Simulation summary

B2 AlRh [#221]; r2SCAN+SOC; volume: 13.2 Å³ per atom
tetragonal GeO₄Sn [#109]; GGA-PBEsol; volume: 10.8 Å³ per atom
tetragonal potassium barium sulfide (K₂BaS₂) [#139]; BEEF-vdW; volume: 31.4 Å³ per atom
Ca2MgGa3 [R-3m]; r2SCAN+D3(BJ)-ATM; volume: 21.3 Å³ per atom
orthorhombic LaO₄Ta, +3% biaxial strain parallel to (100); SG4; volume: 14.1 Å³ per atom; vs observed: unstrained LaO4Ta (Cmc21): volume 13.70 Å³/atom (diffraction)
rhombohedral TaNbCuAl₃ intermetallic [#160]; PET-MAD-S 1.6 (machine-learned potential); volume: 14.9 Å³ per atom
tetragonal AsCu₂LaP [#107]; r²SCAN; volume: 17.9 Å³ per atom
triclinic HInSe [#2]; rev-vdW-DF2; volume: 25.3 Å³ per atom